Simulation summary

compound, space group, system, theory, result, experiment
MnFe2Pt4Ni5, P4mm, +3% uniaxial strain along [001], r²SCAN, net magnetic moment μ 1.30 μB/atom, -
3C-elemental silver, -, -, GGA-PBEsol, volume 16.7 Å³/atom, "volume 17.05 Å³/atom (293 K, diffraction)"
GeSn3C6, R3m, -, DFT-LDA, DOS within ~0.2 eV of EF 0.150 states/eV per atom, -
In2GaAl2P5, Cm, -3% biaxial strain in the (001) plane, GGA-PBE, hole effective mass (harmonic mean over directions) 0.256 mₑ; total energy per atom referenced to zero strain 17.07 meV/atom; direction-averaged in-plane stress σip (positive for tension) -4.080 GPa, -
Ti4Al2CN, P-3m1, +0.75% biaxial strain in the (0001) plane, GGA-PBE, out-of-plane strain ε⊥ for the (0001) orientation -0.472 %, -
AlNO4, P3221, -, GGA-PBE, volume 10.2 Å³/atom, -
FeCoB, "Cm, monoclinic", -, MACE-MPA-0 (machine-learned potential), volume 8.8 Å³/atom, -
caesium chromium tribromide, "C2/m, monoclinic", -, MACE-MPA-0 (machine-learned potential), softest optical mode frequency at q = 0 (negative if unstable) -36.65 cm-1, -